Simulation summary

[PBE] Sc3BSn (space group Pm-3m, No. 221), -2% uniaxial strain along [111]: cell volume per atom = 20.0 Å3/atom; vs lab value: unstrained Sc3BSn (Pm-3m): volume = 19.10 Å³/atom (diffraction)
[PBEsol] Ba2BiTaO6 (space group R-3, No. 148): cell volume per atom = 15.6 Å3/atom
[PBEsol] Ga5AlN6 (space group P31m): cell volume per atom = 11.2 Å3/atom
[optB88-vdW] TiWAs2 (space group Imm2, No. 44), -0.5% biaxial strain in the (010) plane: cell volume per atom = 16.8 Å3/atom